Simulation summary

PET-MAD-S 1.6 (machine-learned potential) run on tetragonal PbTiO₃ in P4mm, #99, under biaxial strain of -1.6% in the (001) plane finished: volume = 13 Å³ per atom; vs observed: unstrained PbTiO3 (P4mm): volume = 12.66 Å³/atom (90 K, diffraction)
Stillinger-Weber (force field) run on CdHgZn₂S₄ in P3m1, #156, at p = 4 GPa finished: volume = 21 Å³ per atom